Simulation summary

Crystal  Space group  System  Theory  Remark  Result  experiment
Ta5Ru  Cmmm  -  GAM  -  calculated energy band gap 0.0 eV  -
LiYbTe2  R-3m  -  HSEsol  -  cell volume per atom 27 Å³/atom  -
Sr2CdZnO2S2  No. 156  on the lattice of Ba2CdZnO2S2  rVV10  -  arithmetic mean of the Voigt and Reuss shear moduli 21.12 GPa; E_Hill 52.97 GPa; C11 70.06 GPa; C12 23.27 GPa; C13 19.55 GPa  -
Ag2SnGeTe4  No. 42  -  DFT-LDA  -  near-Fermi-level density of states (DOS, window half-width ≈ 0.2 eV) 0.138 states/eV per atom  -
Ca3Cu2Hg2P4  No. 164  -  DFT (PBEsol)  -  cell volume per atom 20 Å³/atom  -
Cu2HgGeSe2Te2  No. 38  +3.6% uniaxial strain along [100], other dimensions held  PET-OMAD-S+D3(BJ) (machine-learned potential)  -  strain-induced change in total energy 8.932 meV per atom; stress along the uniaxial loading direction (positive for tension) 3.193 GPa  -
Mg6Te5Se  No. 12  -3.6% uniaxial strain along [010]  TPSSh  -  calculated energy band gap 1.0 eV  -
Ce2AgAuSi2  No. 156  -  r2SCAN meta-GGA  -  near-Fermi-level density of states (DOS, window half-width ≈ 0.2 eV) 1.206 states/eV per atom; spin polarisation near the Fermi level 86.24 %; max. atomic spin moment ms 0.868 μ_B  -
Cd3GeS3Te  Amm2  -4.5% biaxial strain in the (001) plane  r2SCAN meta-GGA  -  effective mass of electrons 0.34 mₑ  -
C22H24S2  No. 2  at 1 GPa  r2SCAN+D4  doubtful  effective mass of electrons 3.10 mₑ  -
Sr2Pt4AgBi3  No. 115  -  PET-MAD-S 1.6 (machine-learned potential)  doubtful: it relaxed to a cell whose proportions differ from the given one's by over 8%  lowest zone-center optical phonon frequency (negative if imaginary) -53.40 cm⁻¹  -
Cd2LaRh  No. 63  -  r2SCAN meta-GGA  -  cell volume per atom 23 Å³/atom  -
NiSbO2  C2221  spins ferromagnetic  DFT (PBEsol)  -  magnetic moment 0.3 Bohr magnetons per atom  -
tin dioxide  No. 122  -  DFT (PBEsol)  -  cell volume per atom 22 Å³/atom  SnO2 (P42/mnm): volume = 11.92 Å³/atom (diffraction)
MnPtO4  C2/m  -  r2SCAN+rVV10  -  arithmetic mean of the Voigt and Reuss shear moduli 52.15 GPa; E_Hill 128.7 GPa; max. atomic spin moment ms 2.976 μ_B; Voigt-Reuss-Hill Poisson ratio ν_VRH 0.234  -
AgCuAl2S4  No. 121  +1% biaxial strain in the (001) plane  MS1  -  effective mass of electrons 0.25 mₑ  -
WCo2Rh  I4/mmm  at 5 GPa  vdW-DF2  -  calculated energy band gap 0.0 eV  -
ordered In0.25Ga0.75P  No. 115  -  DFT (PBEsol)  -  harmonic mean of the directional hole effective masses 0.195 mₑ  -
Y2OsNiGe4  No. 38  -  HSE06 hybrid DFT  -  ΘD (elastic) 202.5 K  -
IrSb  No. 225  -  HSE06 hybrid DFT  doubtful: it includes the strain energy of another functional's geometry  E − E(P63/mmc) 459.4 meV per atom  -
ordered Ta1.5Nb0.5O5  No. 8  -  vdW-DF  -  cell volume per atom 14 Å³/atom  -
Mn2Hf2CSi2  No. 139  -  HSE06 hybrid DFT  -  near-Fermi-level density of states (DOS, window half-width ≈ 0.2 eV) 0.341 states/eV per atom; spin polarisation near the Fermi level -32.95 %; max. atomic spin moment ms 3.413 μ_B  -
Y2TeS  R3m  -  HSE03  -  bulk modulus B 80 GPa  -
CdSn5O6  -  sheet, +0.8% biaxial strain in its plane  r2SCAN+rVV10  doubtful  electron affinity 3.2 eV  -
LaZrPd6  No. 123  +1.5% uniaxial strain along [100]  HSE06 hybrid DFT  -  near-Fermi-level density of states (DOS, window half-width ≈ 0.2 eV) 0.160 states/eV per atom  -
Ni2AuZn  No. 139  -2.25% biaxial strain in the (001) plane, other dimensions held  r2SCAN meta-GGA  -  calculated energy band gap 0.0 eV  -
ordered PdS0.5Se0.5  No. 115  -  DFT (PBEsol)  -  C13 105.3 GPa; C33 224.5 GPa; C44 9.78 GPa; Voigt-Reuss-Hill Poisson ratio ν_VRH 0.427; polycrystalline longitudinal sound velocity 4.285 km s⁻¹; speed of sound (shear waves, polycrystal) 1.528 km s⁻¹  -
Mn5Si2Al  I4/mmm  -  v2-sregTM  -  near-Fermi-level density of states (DOS, window half-width ≈ 0.2 eV) 0.598 states/eV per atom; spin polarisation near the Fermi level -81.01 %; max. atomic spin moment ms 1.314 μ_B  -
ZrPd5Ga  No. 123  -2% uniaxial strain along [001]  rMS-RPBEl  -  near-Fermi-level density of states (DOS, window half-width ≈ 0.2 eV) 0.173 states/eV per atom  -
ordered Sn0.5Ge0.5  No. 12  -  DFT (PBEsol)  -  cell volume per atom 28 Å³/atom  -
C14H10N4O4  No. 2  -  HSE06+D3(BJ)  -  cell volume per atom 11 Å³/atom  volume = 10.53 Å³/atom (298 K, diffraction)
Sr3PbCu2O6  P1  Cm order  SevenNet-l3i5 (machine-learned potential)  -  configurational energy (C2 ordering taken as zero) 4.745 meV per atom  -